DFT results

YErV2O8 (I-4) by MACE-MPA-0+D3(BJ) (machine-learned potential) -> bulk modulus B 146 GPa
GeAl2SnO6 (#146) by MACE-MPA-0 (machine-learned potential) -> bulk modulus B 146 GPa
CoFeB2 (#38) by PET-OMat-S (machine-learned potential) -> bulk modulus B 281 GPa
rutile germanium(IV) oxide by DFT-PBE -> bulk modulus B 202 GPa; vs observed: bulk modulus = 247 GPa (powder, diamond-anvil X-ray diffraction)